{"compound": "AgPS3", "space_group": "C2/m", "method": "r2SCAN+rVV10", "enthalpy of formation [eV per atom]": -0.2}
{"compound": "orthorhombic LaCrO3", "method": "r2SCAN+U", "enthalpy of formation [eV per atom]": -3.2, "lab value": "formation enthalpy = -1536 kJ/mol (298.15 K, from solid-state cell emf measured at 875-1175 K)"}